DFT results

Task: estimate the MACE-MPA-0 (machine-learned potential) result for the Fe-Co-Pd compound Fe$_{4}$Co$_{3}$Pd in P4/mmm.
Answer: lowest optical phonon at the zone centre (negative if imaginary) 86.59 cm⁻¹

Q: What does DFT-PBEsol give for the cobalt boride CoB in Pnma (under uniaxial strain of -2.4% in the [100] direction) (remark: doubtful)?
A: The density of states within about 0.2 eV of the Fermi level is 0.129 states/eV per atom.

Task: estimate the DFT-PBEsol result for In$_{4}$O$_{4}$SSe in Pmmm (+2% (001) biaxial strain, out-of-plane dimension fixed).
Answer: mean distance to the nearest neighbour 2.295 Å, shortest distance from In to its first shell of neighbours 2.195 Å and longest distance from In to its first shell of neighbours 2.241 Å

Task: estimate the DFT-r2SCAN result for Ti$_{2}$SiGe$_{3}$ in C2 (under uniaxial strain of -0.5% in the [001] direction).
Answer: density of states within about 0.2 eV of the Fermi level 0.332 states/eV per atom, energy relative to the unstrained cell 0.355 meV/atom and uniaxial stress, positive in tension -1.371 GPa

Q: What does DFT-PBEsol give for the Li-Cd-Sn compound Li$_{2}$CdSn in Fm$\bar{3}$m (remark: without LO-TO splitting)?
A: The highest zone-center phonon is 311 cm-1.

Q: What does HSE06@PBE give for Ga2BAs3 in Imm2 (-3% biaxial strain in the (010) plane, other dimensions held)?
A: The computed smallest direct gap is 1.421 eV.

Q: What does DFT-PBEsol give for Hf$_{3}$GeO$_{8}$ in Cmmm?
A: The computed band gap is 2.46 eV.

Task: estimate the DFT (LDA) result for SbGaSeTe$_{2}$ in R3m.
Answer: density of states within about 0.2 eV of the Fermi level 0.185 states/eV per atom

Task: estimate the DFT-r2SCAN result for Ba3IrCr2O9 in P63/mmc.
Answer: magnetic moment 0.00 μB/atom

Q: What does DFT (LDA) give for Pb$_{3}$GeO$_{4}$ in Cm (remark: doubtful: it includes the strain energy of another functional's geometry)?
A: The formation energy is -1.27 eV/atom.

Q: What does HSE06@PBE give for CdI2-type HfSe$_{2}$ ((0001) in-plane biaxial strain of +2%)?
A: The computed smallest direct gap is 2.164 eV.
In experiments on unstrained HfSe2 (1T, P-3m1), the smallest direct gap is 2.02 eV (reflectivity).

Task: estimate the optB88-vdW result for an atomically thin sheet of gold carbide AuC$_{12}$.
Answer: density of states within about 0.2 eV of the Fermi level 0.103 states/eV per atom

Q: What does DFT-PBE give for Zr3V2GaSn3 in P63/mcm?
A: The lattice constant a is 8.474 Å and the lattice constant c is 5.646 Å.

Q: What does DFT-PBEsol give for the Mn-Ir-Pd compound Mn$_{6}$IrPd in P$\bar{6}$m2 (under uniaxial strain of +1.6% in the [0001] direction)?
A: The density of states within about 0.2 eV of the Fermi level is 0.795 states/eV per atom.

Task: estimate the r²SCAN+rVV10 result for Ga$_{2}$PN in P$\bar{4}$m2 (under an applied pressure of 4 GPa).
Answer: volume 14.9 Å³/atom

Q: What does optB88-vdW give for NiAs-type CrTe?
A: The magnetic moment is 1.96 μB/atom.
In experiments on it, the saturation moment per atom is 1.2 μB (hexagonal pyrrhotite structure, 0 K).